When Cr2 Si6 V1 (space group #139) is calculated with DFT-PBE, the mean atomic volume is 12 Å3/atom.
We ran r2SCAN+U on Rb2CoPdF6 (space group Fm-3m) and found that its net spin moment is 0.5 μB per atom.
When Br2 Ca3 Fe2 O5 (space group #65) is calculated with r2SCAN linear response, the spin-wave bandwidth (linear response) is 144 meV, the Curie-Weiss temperature from linear response is -1275 K and the spin-wave velocity (linear response) is 52.2 km/s.
When I1 Ir1 Te1 (space group #164) is calculated with r2SCAN+rVV10, the calculated E_gap is 0.3 eV.
We ran DFT (r2SCAN) on Bi1 Pt2 Sb1 (space group #187) and found that its mass density is 13.61 g/cc, its formation energy ΔEcp relative to the most competing phases is 18 meV/atom, its cohesive energy (E_coh) is 4.39 eV per atom and its density of states at the Fermi level is 0.46 per eV per atom.
When MgTi2Rh5Pd4 (space group Pmm2) (compare: mixture) is calculated with DFT (LDA), the volume in the local-density approximation is 13.80 Å3/atom and the E_form calculated within the LDA is -0.584 eV per atom.
When Sr2InSbO6 (space group P21/c) is calculated with hybrid DFT (HSE06), the calculated smallest direct gap is 3.61 eV. Experimentally, it has a band gap of 4.2 eV (powder, diffuse reflectance).
We ran DFT-PBE on NdTeCl (space group P4/nmm) (remark: 4f levels left out) and found that its calculated smallest direct gap is 0.43 eV.
When U3Pt7 (space group I4/mmm) is calculated with DFT (r2SCAN), the mean atomic volume is 19 Å3/atom.
We ran DFT (r2SCAN) on LaNiZn4Ge2 (space group P4/mmm) and found that its bulk modulus is 89 GPa.
We ran r2SCAN+U on murdochite-type Ni6MnO8 and found that its largest local moment is 2.66 μ_B and its energy gain of the FM state over the most stable alternative spin configuration is -93 meV per magnetic atom.
When Cu3 Li1 S4 Zr1 (space group #215) is calculated with DFT (r2SCAN), the mass density is 3.95 g/cc, the formation energy ΔEcp relative to the most competing phases is 56 meV/atom and the cohesive energy (E_coh) is 4.36 eV per atom.
When O6 Pa2 Sr1 (space group #164) is calculated with DFT (r2SCAN), the net spin moment is 0.0 μB per atom.
We ran DFT (r2SCAN) on As2 Cu6 Na1 Se1 (space group #8) and found that its formation energy per atom is -0.1 eV per atom.
We ran r2SCAN+U on Ba1 Mn1 O2 (space group #14) and found that its formation energy per atom is -2.4 eV per atom.
We ran r2SCAN+U on Co1 Cs3 O5 (space group #12) and found that its mass density is 4.38 g/cc.